Calculated properties

PET-OMAD-S (machine-learned potential) gives orthorhombic MgCdHgTe₃ (Imm2) an enthalpy of formation of -0.44 eV/atom.
DFT (PBE) predicts that trigonal Ni₇Sn₂Si₂ (P3m1) (SL with (m, n) = (2, 2)) has an enthalpy of formation of -0.21 eV/atom.
DFT (PBEsol) gives trigonal GaAlBiSb (P3m1) (SL with (m, n) = (3, 3)) a theoretical density of 5.846 g/cm^3, a mean nearest-neighbour distance of 2.693 Å, an a-axis length of 4.396 Å, a length of lattice vector c of 21.77 Å, a mean interatomic distance between bismuth and its 4 nearest neighbouring atoms of 2.723 Å and a mean interatomic distance between antimony and its 4 nearest neighbouring atoms of 2.681 Å.
LAK predicts that tetragonal Cs₂SnGeBr₆ (P4/mmm) (SL with (m, n) = (1, 1)) (remark: doubtful: it includes the strain energy of another functional's geometry) has an enthalpy of formation of -1.41 eV/atom.
DFT (PBE) predicts that hexagonal IrPt (P6̄m2) (SL with (m, n) = (3, 3)) has a density of states N(E) averaged over approximately EF ± 0.4 eV of 1.461 states/eV per atom.
HSE06@PBE predicts that monoclinic platinum diarsenide (PtAs₂) (C2/c) (remark: doubtful: the k-points may have missed a band edge, or a crossing of bands) has a calculated band-gap energy of 0.88 eV. Experiment gives PtAs2 (Pa-3) a band gap of 0.8 eV (thermal gap).
PET-MAD-S 1.6 (machine-learned potential) gives a 2D sheet of ZrSeTe (remark: doubtful: it includes the strain energy of another functional's geometry) an enthalpy of formation of -1.30 eV/atom.
DFT-LDA gives Zr4C2SeS (P-3m1) (2 + 2 superlattice) an enthalpy of formation of -1.48 eV/atom.
PET-OMat-S (machine-learned potential) predicts that tetragonal MnCoPtNi (P4/mmm) has an enthalpy of formation of -0.13 eV/atom.
PET-OMat-S (machine-learned potential) predicts that tetragonal Ta₄MoWCo₂ (P4/mmm) (SL with (m, n) = (1, 1)) has a bulk modulus B0 of 203 GPa.
RPBE gives monoclinic HfTiNb₂N₄ (P2/m) a density of states N(E) averaged over approximately EF ± 0.4 eV of 0.413 states/eV per atom.
DFT (PBE) gives trigonal RuRhNi₂ (P3m1) a density of states N(E) averaged over approximately EF ± 0.4 eV of 1.527 states/eV per atom, a spin polarization ratio near the Fermi energy of -13.28 % and a largest on-site spin moment of 0.350 Bohr magnetons.
PET-MAD-S 1.6+D3(BJ) (machine-learned potential) gives a sheet of InGaSe2 an enthalpy of formation of -0.59 eV/atom.
WC gives tetragonal Ba₂CuO₂Te (P4/mmm) a calculated band-gap energy of 0.00 eV.
MACE-MPA-0 (machine-learned potential) gives A15 Nb3Sn (Pm-3n) a volume per atom of 19.0 Å³ per atom. In the lab, Nb3Sn (Pm-3n) shows a volume of 18.33 Å³/atom (diffraction).
MACE-MPA-0 (machine-learned potential) predicts that monoclinic Sc₂TaNbO₈ (P2) (SL with (m, n) = (1, 1)) has a volume per atom of 12.0 Å³ per atom.